rock-salt RbCl: calculated and measured properties

LO phonon. Calculations give 166 cm⁻¹ with DFT-HSE06, 161 cm⁻¹ with DFT-PBE, 175 cm⁻¹ with r2SCAN+D4, 155 cm⁻¹ with BLYP, 171 cm⁻¹ with PBE+D3, 166 cm⁻¹ with PBE0, 172 cm⁻¹ with DFT-r2SCAN, 183 cm⁻¹ with DFT (LDA), 169 cm⁻¹ with DFT-PBEsol, 174 cm⁻¹ with r2SCAN0, 149 cm⁻¹ with RPBE, 162 cm⁻¹ with B3LYP, 178 cm⁻¹ with r2SCAN+rVV10 and 178 cm⁻¹ with r2SCAN+D3. Experiment gives 173 cm⁻¹ (infrared reflectivity oscillator fit), 171 cm⁻¹, 176 cm⁻¹ (NaCl structure, 300 K, inelastic neutron scattering) and 5.284 THz, or 176.3 cm⁻¹.

Electron mass. Calculations give 0.437 m_e with PBE+D3, 0.429 m_e with LAK, 0.426 m_e with PBE+D3(BJ), 0.426 m_e with PW91, 0.439 m_e with DFT-PBE, 0.423 m_e with DFT-r2SCAN, 0.393 m_e with DFT (LDA), 0.419 m_e with DFT-PBEsol, 0.441 m_e with AM05, 0.43 m_e with r2SCAN+rVV10 and 0.471 m_e with RPBE. Experiment gives 1.03 m_e (polaron mass, cyclotron resonance), 1.04 m_e (rock salt, polaron mass), 1.038 m_e (polaron mass, low temperature, cyclotron resonance) and 1 m_e (polaron mass, low magnetic field, approximate, cyclotron resonance).

Longitudinal speed of sound. Calculations give 3.128 km/s with PBE+D3(BJ), 2.934 km/s with PBE+D3, 3.118 km/s with DFT-PBEsol, 3.15 km/s with MS2, 3.1 km/s with PET-OMAD-S (machine-learned potential), 3.22 km/s with r2SCAN+D3, 3.36 km/s with DFT (LDA), 3.025 km/s with DFT-PBE, 2.99 km/s with revTPSS, 3.19 km/s with optB86b-vdW, 3.177 km/s with DFT-r2SCAN, 2.83 km/s with revPBE, 3.06 km/s with BEEF-vdW and 3.26 km/s with vdW-DF2. In the lab it is 3.08 km/s (at 298 K).

Melting point. Calculations give 899.8 K with DFT-r2SCAN. Experiment gives 990 K (NaCl structure) and 715 °C, or 988 K.

Poisson's ratio. Calculations give 0.28 with vdW-DF2, 0.269 with revTPSS, 0.294 with r2SCAN+D3, 0.284 with DFT-PBEsol, 0.291 with vdW-DF3-opt2, 0.27 with BEEF-vdW, 0.274 with DFT-HSE06, 0.306 with DFT (LDA), 0.274 with PBE0, 0.301 with LAK, 0.272 with DFT-PBE, 0.283 with HSEsol, 0.288 with DFT-r2SCAN and 0.296 with r2SCAN+D3(BJ). Experiment gives 0.297 (rock salt, 295 K, Hill average from single-crystal stiffnesses, ultrasonic pulse) and 0.29 (cubic, polycrystal, 293 K).

C11. Calculations give 47.8 GPa with rVV10, 26.83 GPa with SevenNet-0 (machine-learned potential), 34.2 GPa with PBE0, 40.7 GPa with r2SCAN0, 31.8 GPa with DFT-PBE, 40.69 GPa with DFT-r2SCAN, 39.09 GPa with DFT-PBEsol, 40.2 GPa with HSEsol, 22.6 GPa with RPBE, 34.2 GPa with DFT-HSE06, 45.9 GPa with vdW-DF3-opt2, 53.75 GPa with DFT (LDA), 30.5 GPa with AM05 and 32.6 GPa with BEEF-vdW. Experiment gives 36.34 GPa (NaCl structure, single crystal, 298 K, adiabatic, ultrasonic), 35.6 GPa (rocksalt), 36.53 GPa (300 K) and 36.1 GPa (cubic, 298 K).